Computed values

crystal  space group  case  measured  functional  remark  result
HfSeTe  -  2D form  -  PBE  -  average in-plane Young's modulus of the sheet 53.25 N/m
greenockite (cadmium sulphide)  -  +3% (0001) biaxial strain  unstrained CdS (greenockite, P63mc): band gap = 2.4 eV  PBE  -  computed min. direct gap 0.973 eV
alpha-zirconium  -  -  volume = 23.28 Å³/atom (diffraction)  SevenNet-0 (machine-learned potential)  -  cell volume per atom 23.5 Å³ per atom
NiSi2  Fm-3m  -3% uniaxial strain along [001]  -  GFN1-xTB (tight binding)  -  strain energy Es -0.192 meV/atom; longitudinal stress in uniaxial tension (+) or compression (−) -0.248 GPa
BaCo2As2  I4/mmm  +4.5% biaxial strain in the (001) plane  -  LAK  -  net spin moment 0.30 μ_B/atom
Al₄B₃P₇  Cm  -  -  PET-OMat-S+D3(BJ) (machine-learned potential)  without LO-TO splitting  top zone-centre optical mode 717 1/cm
Ga2AlAs3  Imm2  -2% biaxial strain in the (001) plane  -  GFN1-xTB (tight binding)  without LO-TO splitting  top zone-centre optical mode 340 1/cm
CaLiBi  P4/nmm  -  -  HSE06  -  computed min. direct gap 1.337 eV
Cs₂PtC₂  P3̄m1  uniaxial strain ε = +4.5% along [0001]  -  SCAN  doubtful  hole effective mass (harmonic mean over directions) 0.509 m0
WMoO₆  Pmma  -  -  PBE  -  ΔEf -2.06 eV atom⁻¹
GaBN₂  P3m1  -  -  AM05  -  me* 0.40 m0
Pr₂TiAlO₆  R3̄  uniaxially strained by +1% along [0001], zero transverse strain  -  PBE  -  mean nearest-neighbor separation 2.036 Å; shortest Pr–neighbor distance in the first coordination shell 2.476 Å; longest Pr–X distance (X = first-shell neighbor) 2.476 Å
Si2GeSn  P3m1  -1.5% biaxial strain in the (0001) plane  -  PET-OMAD-S (machine-learned potential)  -  cell volume per atom 23.5 Å³ per atom
WTiS₂Se₂  P3m1  -  -  PBE+D3(BJ)  -  cell volume per atom 19.1 Å³ per atom
YScO₃ (yttrium scandate)  R3̄c  -  YScO3 (amorphous): band gap = 6.0 eV (film)  LDA  -  computed energy band gap 3.77 eV
Na₃ClI₂  P3̄m1  +3% (0001) biaxial strain  -  PBE+D3  -  computed min. direct gap 3.522 eV
RbBaI₃  Pnma  -  -  rSCAN  -  computed min. direct gap 3.977 eV
WMo  Ama2  -1.2% uniaxial strain along [010]  -  PET-OMat-S (machine-learned potential)  -  strain energy Es 1.845 meV/atom; longitudinal stress in uniaxial tension (+) or compression (−) -3.020 GPa
Na₄CrNi₃O₈  R3̄m  -  -  r²SCAN  -  net spin moment 0.38 μ_B/atom
Li₄NiPdAs₄  C2/m  -  -  revPBE  doubtful: it includes the strain energy of another functional's geometry  ΔEf -0.46 eV atom⁻¹
Hf₄ZrC₅  I4/mmm  -  -  PET-OMat-S (machine-learned potential)  -  ΔEf -0.99 eV atom⁻¹
Hf₃ZrO₈  Amm2  +0.8% (100) biaxial strain  -  r²SCAN  -  length of lattice vector a 3.551 Å; cell length b 7.196 Å; c-axis length 10.46 Å; theoretical density 9.381 g/cm³; mean nearest-neighbor separation 2.053 Å; shortest Hf–neighbor distance in the first coordination shell 2.043 Å
WPt₃  I4/mmm  -  -  PBE  -  length of lattice vector a 3.919 Å; c-axis length 8.078 Å; theoretical density 20.59 g/cm³; mean nearest-neighbor separation 2.771 Å; shortest W–neighbor distance in the first coordination shell 2.771 Å; longest W–X distance (X = first-shell neighbor) 2.814 Å
Cu (copper)  Fm3̄m  -  -  PBE+rVV10L  -  DOS at EF 0.304 states/eV per atom; Fermi velocity averaged over the Fermi surface 10.92 10⁵ m/s